B2 CsBr / DFT-LDA (remark: without LO-TO splitting) / highest-frequency Γ mode without LO–TO splitting: 82 cm-1 [lab value: highest zone-centre phonon 76.39 cm⁻¹ (measured phonon dispersion)]
GaIn$_2$N$_3$ (P$\bar{3}$m1) / GGA-PBEsol (remark: without LO-TO splitting) / highest-frequency Γ mode without LO–TO splitting: 558 cm-1
WNb$_2$CN$_2$ (P3m1) / r²SCAN (remark: without LO-TO splitting) / highest-frequency Γ mode without LO–TO splitting: 710 cm-1
Pb$_2$CaP$_2$ (P$\bar{3}$m1) / PET-MAD-S 1.6 (machine-learned potential) (remark: without LO-TO splitting) / highest-frequency Γ mode without LO–TO splitting: 281 cm-1
B3PAsSb (Imm2) / GGA-PBEsol (remark: without LO-TO splitting) / highest-frequency Γ mode without LO–TO splitting: 722 cm-1
Zn$_2$MgS$_3$ (I$\bar{4}$m2) / GGA-PBEsol (remark: without LO-TO splitting) / highest-frequency Γ mode without LO–TO splitting: 386 cm-1
NbTaN (P4/nmm) / GGA-PBEsol (remark: without LO-TO splitting) / highest-frequency Γ mode without LO–TO splitting: 588 cm-1
ordered In$_{0.5}$Al$_{0.5}$P (P3m1), in the unit cell of GaAlP$_2$ / PET-MAD-S 1.6+D3(BJ) (machine-learned potential) (remark: without LO-TO splitting) / highest-frequency Γ mode without LO–TO splitting: 494 cm-1
TiHf$_2$C$_3$ (P$\bar{3}$m1) / GGA-PBEsol (remark: without LO-TO splitting) / highest-frequency Γ mode without LO–TO splitting: 681 cm-1
Ru$_3$Ta$_2$Ti (P4/mmm) / MACE-MPA-0 (machine-learned potential) (remark: without LO-TO splitting) / highest-frequency Γ mode without LO–TO splitting: 259 cm-1
Al$_2$TaTi (P4/mmm) / GGA-PBE (remark: without LO-TO splitting) / highest-frequency Γ mode without LO–TO splitting: 304 cm-1
zinc-blende InSb / GGA-PBEsol (remark: without LO-TO splitting) / highest-frequency Γ mode without LO–TO splitting: 173 cm-1 [lab value: highest zone-centre phonon 179.6 cm⁻¹ (zincblende, 300 K, polarized micro-Raman)]
Al$_3$NiPtRh (P4mm) / SevenNet-l3i5 (machine-learned potential) (remark: without LO-TO splitting) / highest-frequency Γ mode without LO–TO splitting: 358 cm-1
hexagonal delafossite ScCuO$_2$ / GGA-PBEsol (remark: without LO-TO splitting) / highest-frequency Γ mode without LO–TO splitting: 745 cm-1
BaB$_6$ (Pm$\bar{3}$m) / PET-OMAD-S (machine-learned potential) (remark: without LO-TO splitting) / highest-frequency Γ mode without LO–TO splitting: 1091 cm-1
PdTe$_2$ (P$\bar{3}$m1), biaxially strained by +1.6% in the (0001) plane / GGA-PBEsol (remark: without LO-TO splitting) / highest-frequency Γ mode without LO–TO splitting: 178 cm-1
ZB GaAs, external pressure of 1.5 GPa / GGA-PBEsol (remark: without LO-TO splitting) / highest-frequency Γ mode without LO–TO splitting: 270 cm-1 [lab value: GaAs (F-43m) at ambient pressure: highest zone-centre phonon 267.5 cm⁻¹ (zone-centre TO phonon)]
WN (P6$_3$/mmc) / GGA-PBEsol (remark: without LO-TO splitting) / highest-frequency Γ mode without LO–TO splitting: 484 cm-1
ZrSiS (P4/nmm) / GGA-PBE (remark: without LO-TO splitting) / highest-frequency Γ mode without LO–TO splitting: 344 cm-1 [lab value: highest zone-centre phonon 347 cm⁻¹ (tetragonal PbFCl-type, single crystal, 300 K, Raman spectroscopy)]
ordered Hf$_{0.25}$Zr$_{0.75}$N (P$\bar{6}$m2) / GGA-PBEsol (remark: without LO-TO splitting) / highest-frequency Γ mode without LO–TO splitting: 650 cm-1
B2 OsSi / PET-OMAD-S (machine-learned potential) (remark: without LO-TO splitting) / highest-frequency Γ mode without LO–TO splitting: 257 cm-1
B2 CoAl (Pm-3m), at 12 GPa / DFT-LDA (remark: without LO-TO splitting) / highest-frequency Γ mode without LO–TO splitting: 380 cm-1
Sc2In (P63/mmc) / GGA-PBEsol (remark: without LO-TO splitting) / highest-frequency Γ mode without LO–TO splitting: 232 cm-1
In$_2$Cd (Fm$\bar{3}$m) / r²SCAN (remark: without LO-TO splitting) / highest-frequency Γ mode without LO–TO splitting: 117 cm-1
ordered Cd$_{0.5}$Zn$_{0.5}$S$_{0.5}$Se$_{0.5}$ (P3m1) / PET-OMAD-S (machine-learned potential) (remark: without LO-TO splitting) / highest-frequency Γ mode without LO–TO splitting: 293 cm-1
antifluorite Na$_2$Te / GGA-PBEsol (remark: without LO-TO splitting) / highest-frequency Γ mode without LO–TO splitting: 156 cm-1
SiC (P3m1) / PET-OMAD-S (machine-learned potential) (remark: without LO-TO splitting) / highest-frequency Γ mode without LO–TO splitting: 910 cm-1 [lab value: SiC (3-layer polytype, F-43m): highest zone-centre phonon 795 cm⁻¹ (Raman)]
NaCl-type RbBr / GGA-PBE (remark: without LO-TO splitting) / highest-frequency Γ mode without LO–TO splitting: 77 cm-1 [lab value: RbBr (Fm-3m): highest zone-centre phonon 88 cm⁻¹ (film, far-infrared transmission)]
CsCl-type LiAg (Pm-3m), +2% biaxial strain in the (110) plane, other dimensions held / PET-OMat-S (machine-learned potential) (remark: without LO-TO splitting) / highest-frequency Γ mode without LO–TO splitting: 298 cm-1
NaCl-type LaAs / GGA-PBEsol (remark: without LO-TO splitting) / highest-frequency Γ mode without LO–TO splitting: 128 cm-1
wurtzite GaN / GGA-PBEsol (remark: without LO-TO splitting) / highest-frequency Γ mode without LO–TO splitting: 678 cm-1 [lab value: highest zone-centre phonon 692 cm⁻¹ (300 K, inelastic x-ray scattering)]
PbLu$_3$C (Pm$\bar{3}$m), in the unit cell of Sc$_3$PbC / GGA-PBEsol (remark: without LO-TO splitting) / highest-frequency Γ mode without LO–TO splitting: 556 cm-1